DFT results

According to r2SCAN, V3B4 in Immm has an average volume per atom of 8.4 Å^3/atom. In experiments on it, the volume is 8.52 Å³/atom (diffraction). According to HSE06, Ba2InPO6 in Fm-3m has an average volume per atom of 12.2 Å^3/atom.